{"compound": "LaGdSb4", "space_group": "Cmc21", "method": "r²SCAN", "largest atomic moment [μB]": 7.10, "magnetisation [T]": 0.00, "size of the spin polarisation at Fermi level [%]": 0.0, "lead of parallel spins over the best other order [meV per magnetic atom]": -7}
{"compound": "BeMnCl4", "space_group": "I-4", "system": "element: Mn", "method": "PBEsol+U+V (U and V by linear response)", "largest moment of an atom by PBEsol+U+V [μB]": 4.38}
{"compound": "UO2F2", "space_group": "R-3m", "method": "r²SCAN+rVV10", "formation energy [eV/atom]": -3.47, "observed": "formation enthalpy = -1648.1 kJ/mol (298 K)"}
{"compound": "BeSnF4", "space_group": "P4/n", "method": "r²SCAN+rVV10", "density [g/cm³]": 4.45, "energy above competing phases [meV/atom]": 17, "cohesive energy [eV/atom]": 4.78}
{"compound": "CsCdSb", "space_group": "P6_3/mmc", "method": "HSEsol", "volume [Å³/atom]": 39.2}
{"compound": "SrTi(PO4)2", "space_group": "C2/m", "method": "G0W0 with the Bethe-Salpeter equation (from r²SCAN)", "calculated optical gap by G0W0 and the Bethe-Salpeter equation [eV]": 4.04, "energy of the lowest direct exciton by G0W0 and the Bethe-Salpeter equation [eV]": 4.06, "calculated binding energy of the exciton that the optical gap counts [eV]": 1.35, "observed": "SrTi(PO4)2 (phase not stated): optical gap = 3.6 eV (UV absorption edge, UV-Vis absorption)"}
{"compound": "KP2", "space_group": "R-3m", "method": "r²SCAN", "net magnetic moment [μB/atom]": 0.00}
{"compound": "AcHfF7", "space_group": "P21/m", "method": "r²SCAN", "volume [Å³/atom]": 13.7}
{"compound": "Mn2Cu4InSn", "space_group": "P4/mmm", "method": "r²SCAN", "net magnetic moment [μB/atom]": 1.01}
{"compound": "Hf2GeO6", "space_group": "C2/c", "method": "r²SCAN", "bulk modulus [GPa]": 214}
{"compound": "BaTaO3", "space_group": "Pm-3m", "method": "r²SCAN", "volume [Å³/atom]": 13.7}
{"compound": "α-Mg3Bi2", "space_group": "P-3m1", "method": "r²SCAN", "volume [Å³/atom]": 27.8}
{"compound": "TlBa2NbO6", "space_group": "R-3", "method": "HSE06", "volume [Å³/atom]": 14.8}
{"compound": "EuHfO3", "space_group": "Pm-3m", "method": "r²SCAN+rVV10", "formation energy [eV/atom]": -3.62}
{"compound": "Heusler Ru2NbGa", "space_group": "Fm-3m", "method": "r²SCAN", "formation energy [eV/atom]": -0.59}
{"compound": "Cs2NaTiF6", "space_group": "R-3m", "method": "PBE", "formation energy [eV/atom]": -3.05}
{"compound": "MnCuAl5", "space_group": "Cmc2_1", "system": "double counting: fixed, kelvin: 600", "method": "PBEsol+DMFT at 600 K with a fixed double counting, paramagnetic", "paramagnet's gap by DMFT [eV]": 0.0, "mass enhancement by DMFT": 1.6, "electronic heat capacity coefficient γ by DMFT, per formula unit [mJ/(mol K²)]": 24.8, "paramagnet's largest lasting local moment along one axis by DMFT [μB]": 0.8, "largest instantaneous local moment along one axis by DMFT [μB]": 2.03}
{"compound": "NaSrP", "space_group": "P-62m", "method": "HSEsol", "calculated band gap [eV]": 2.00}
{"compound": "Hf3BN", "space_group": "R-3m", "method": "r²SCAN", "density [g/cm³]": 12.80, "cohesive energy [eV/atom]": 7.18, "states at Fermi level [per eV per atom]": 0.634}
{"compound": "Li4ZrTiN4", "space_group": "Pmm2", "method": "HSE06", "formation energy [eV/atom]": -1.13}
{"compound": "Cr2Fe3NiPt2", "space_group": "Fmmm", "method": "r²SCAN", "formation energy [eV/atom]": -0.19}
{"compound": "K2NaAlH5", "space_group": "Cm", "method": "HSE06", "calculated least direct gap [eV]": 0.22}
{"compound": "B1 SrO", "method": "PBE", "volume [Å³/atom]": 17.5, "observed": "volume = 17.19 Å³/atom (298 K, diffraction)"}
{"compound": "Ir9Cu", "space_group": "R-3m", "method": "PBE", "bulk modulus [GPa]": 320}
{"compound": "Ca2PtN2", "space_group": "I4/mmm", "method": "r²SCAN", "volume [Å³/atom]": 16.1}
{"compound": "Na3TlAg2O6", "space_group": "C2/m", "method": "r²SCAN+rVV10", "net magnetic moment [μB/atom]": 0.00}
{"compound": "CsLuMo2O8", "space_group": "P-3m1", "method": "r²SCAN", "formation energy [eV/atom]": -2.62}
{"compound": "ThWOs2", "space_group": "R-3m", "method": "r²SCAN", "formation energy [eV/atom]": -0.11}
{"compound": "LaP5", "space_group": "P2_1/m", "method": "r²SCAN", "net magnetic moment [μB/atom]": 0.00}
{"compound": "ordered Hf0.5Ti0.5Ni3", "space_group": "P4/mmm", "method": "r²SCAN", "states at Fermi level [per eV per atom]": 0.17}
{"compound": "Mn4O7", "space_group": "R-3", "method": "r²SCAN+U", "density [g/cm³]": 4.48, "energy above competing phases [meV/atom]": 29}
{"compound": "ThNbAsH", "space_group": "P4/nmm", "method": "PBEsol", "net magnetic moment [μB/atom]": 0.00}